Compound & Symmetry & Case & experiment & Theory & Result \\
\hline
Ni$_{5}$Al$_{3}$ & Cmmm, no. 65 & - & - & r2SCAN+DMFT at 600 K with a fixed double counting, paramagnetic & paramagnet's gap by DMFT 0.0 eV; mass enhancement by DMFT 1.26; electronic heat capacity coefficient γ by DMFT, per formula unit 10.1 mJ/(mol K²); largest instantaneous local moment along one axis by DMFT 0.96 μB; paramagnet's largest lasting local moment along one axis by DMFT 0.06 μB \\
KAg$_{3}$F$_{6}$ & Cmmm, no. 65 & - & - & r2SCAN & formation energy -1.63 eV/atom \\
Ti$_{6}$PtSb(3 2 1) slab & Pm$\bar{3}$, no. 200 & - & - & r2SCAN & surface energy 2.09 J/m2 \\
Sb2TeI & R-3m & - & - & the RPA on formation and cohesion (on r2SCAN's orbitals) & formation energy by the RPA -0.156 eV per atom; cohesive energy by the RPA 2.37 eV per atom \\
K$_{3}$NaSn$_{3}$Se$_{8}$ & P4/nbm, no. 125 & - & K3NaSn3Se8 (tetragonal): band gap = 2.2 eV & r2SCAN+rVV10 & calculated band gap 1.84 eV \\
Bi$_{2}$GeTe$_{4}$(0001) slab & R$\bar{3}$m, no. 166 & - & - & r2SCAN+rVV10 & ionization energy 5.40 eV \\
A15 V$_{3}$Ge(2 1 1) slab & - & - & - & r2SCAN & work function 3.99 eV \\
Rh$_{2}$Ge$_{3}$(11$\bar{2}$3) slab & R$\bar{3}$c, no. 167 & - & - & r2SCAN & surface energy 0.84 J/m2 \\
Li$_{2}$MnSi$_{2}$O$_{6}$ & Fdd2, no. 43 & - & - & PBEsol+DMFT at 600 K & share of one kind of magnetic ion in the states at the poorer edge of the gap by DMFT 0.00 % \\
ZnAlSbTe & Pmm2, no. 25 & - & - & HSE06 & calculated least direct gap 1.54 eV; calculated band gap with spin-orbit coupling 1.18 eV \\
Ti$_{2}$CuIn & I4/mmm, no. 139 & - & - & r2SCAN & largest atomic moment 0.90 μB; magnetisation 0.00 T; size of the spin polarisation at Fermi level 0.00 %; lead of parallel spins over the best other order -17 meV per magnetic atom \\
Ag$_{2}$MoTe$_{4}$O$_{12}$ & C2/c, no. 15 & - & - & r2SCAN & shear modulus 15 GPa; Young's modulus 40 GPa \\
LiCaN & Pnma & (011) surface & - & r2SCAN & surface energy 0.77 J/m2 \\
half-Heusler LiAlSi(3 1 1) slab & - & - & - & r2SCAN & surface energy 1.16 J/m2 \\
η-W$_{3}$Mn$_{3}$C & - & - & - & r2SCAN & density 13.54 g/cm³; energy above competing phases 68 meV/atom; cohesive energy 5.87 eV/atom; states at Fermi level 0.41 per eV per atom \\
cubic La$_{2}$O$_{3}$ & - & - & volume = 18.62 Å³/atom (diffraction) & r2SCAN+U & volume 18.4 Å³/atom \\